GaV4Se8 (R3m): theory against experiment

### Net moment
| source | value | notes |
|---|---|---|
| DFT-PBE | 0.077 μB/atom | calculated |
| experiment | 0.06462 μB | saturation moment per atom, rhombohedral lacunar spinel, single crystal, in a saturating field, SQUID magnetometry |
| experiment | 0.06538 μB | saturation moment per atom, rhombohedral distorted lacunar spinel, 1.8 K, SQUID magnetometry |